Task: estimate the r2SCAN result for Co3Sc2Si (space group P63/mmc).
Answer: magnetic moment 0.00 Bohr magnetons per atom

Task: estimate the r2SCAN result for YTl2KF6 (space group Fm-3m).
Answer: magnetic moment 0.00 Bohr magnetons per atom

Task: estimate the PBE result for FeTlF4 (space group I41/a).
Answer: magnetic moment 0.00 Bohr magnetons per atom

Task: estimate the PBE result for K2SnF6 (space group P42/mnm).
Answer: magnetic moment 0.00 Bohr magnetons per atom

Q: What does r2SCAN+U give for K4Co3FeO8 (space group P4mm)?
A: The magnetic moment is 0.06 Bohr magnetons per atom.

Task: estimate the r2SCAN result for InY (space group Cmcm).
Answer: magnetic moment 0.10 Bohr magnetons per atom

Task: estimate the r2SCAN result for Pt9Ca2B6 (space group R-3m).
Answer: magnetic moment 0.00 Bohr magnetons per atom

Task: estimate the r2SCAN result for ZnB2C2 (space group Pnnm).
Answer: magnetic moment 0.00 Bohr magnetons per atom

Task: estimate the PBE result for CrMnF6 (space group P-1).
Answer: magnetic moment 0.00 Bohr magnetons per atom

Task: estimate the r2SCAN+rVV10 result for CoVO3 (space group Pnma).
Answer: magnetic moment 0.00 Bohr magnetons per atom

Q: What does r2SCAN give for Cr2TlKSe4 (space group P2/m)?
A: The magnetic moment is 0.75 Bohr magnetons per atom.

Task: estimate the PBE result for ZnSc2Si2 (space group P4/mbm).
Answer: magnetic moment 0.00 Bohr magnetons per atom

Task: estimate the r2SCAN+D4 result for Cl8O7 (space group P1).
Answer: magnetic moment 0.00 Bohr magnetons per atom

Q: What does r2SCAN+rVV10 give for dicesium tetrabromocuprate (space group Pnma)?
A: The magnetic moment is 0.00 Bohr magnetons per atom.

Q: What does PBE give for Ge3B4O8S4 (space group P1)?
A: The magnetic moment is 0.00 Bohr magnetons per atom.

Q: What does r2SCAN give for KTa2Se6 (space group C2/m)?
A: The magnetic moment is 0.00 Bohr magnetons per atom.

Q: What does r2SCAN give for GdRuSi (space group P4/nmm)?
A: The magnetic moment is 2.57 Bohr magnetons per atom.
As measured, GdRuSi (P4/nmm) has a saturation moment per atom of 2.133 μB (magnetization).

Task: estimate the HSEsol result for Cs2SnF6 (space group P-3m1).
Answer: magnetic moment 0.00 Bohr magnetons per atom

Q: What does r2SCAN+U give for MgV2O10P2 (space group C2/m)?
A: The magnetic moment is 0.00 Bohr magnetons per atom.

Q: What does r2SCAN give for PdRa2TeO6 (space group C2/m)?
A: The magnetic moment is 0.00 Bohr magnetons per atom.

Q: What does r2SCAN give for Tl4Cu3F12 (space group R-3) (remark: the magnetic order is undecided)?
A: The magnetic moment is 0.00 Bohr magnetons per atom.

Task: estimate the r2SCAN result for Li2SiAs2 (space group I-42d).
Answer: magnetic moment 0.00 Bohr magnetons per atom

Q: What does r2SCAN give for cubic silver orthomolybdate?
A: The magnetic moment is 0.00 Bohr magnetons per atom.

Q: What does r2SCAN give for Sn3Al2Cs2O10 (space group C2/m)?
A: The magnetic moment is 0.00 Bohr magnetons per atom.